Simulation summary

Task: estimate the MACE-MPA-0 (machine-learned potential) result for HfFe4Pd (F-43m) (+2.25% shear strain between [110] and [001]) (remark: without LO-TO splitting).
Answer: highest Γ-point phonon frequency 249 cm⁻¹

Task: estimate the HSE06 hybrid DFT result for Zr2InAs (R3m) (remark: without LO-TO splitting).
Answer: highest Γ-point phonon frequency 279 cm⁻¹

Task: estimate the HSE06 hybrid DFT result for MgLaCo<sub>2</sub>P<sub>2</sub> (P-3m1) (remark: without LO-TO splitting).
Answer: highest Γ-point phonon frequency 410 cm⁻¹

Task: estimate the r2SCAN meta-GGA result for pyrite-type SnO<sub>2</sub> (Pa-3) (remark: without LO-TO splitting).
Answer: highest Γ-point phonon frequency 656 cm⁻¹
As measured, SnO2 (rutile, P42/mnm) has a highest zone-centre phonon of 779.2 cm⁻¹ (powder, Raman).

Task: estimate the DFT (PBEsol) result for PdNiSn4 (P4/mmm) (at 6 GPa) (remark: without LO-TO splitting).
Answer: highest Γ-point phonon frequency 199 cm⁻¹

Q: What does r2SCAN meta-GGA give for ZnHgS<sub>2</sub> (Pmn2<sub>1</sub>) ((001) in-plane biaxial strain of +1.5%, no out-of-plane cell relaxation) (remark: without LO-TO splitting)?
A: The highest Γ-point phonon frequency is 313 cm⁻¹.

Q: What does r2SCAN meta-GGA give for LaZr2Ir2 (I4/mmm) (at 1 GPa) (remark: without LO-TO splitting)?
A: The highest Γ-point phonon frequency is 228 cm⁻¹.

Task: estimate the r2SCAN meta-GGA result for Sn<sub>4</sub>CdS<sub>3</sub>Se<sub>2</sub> (I4mm) (lattice parameters set to Pb<sub>4</sub>CdS<sub>3</sub>Se<sub>2</sub> values) (remark: without LO-TO splitting).
Answer: highest Γ-point phonon frequency 263 cm⁻¹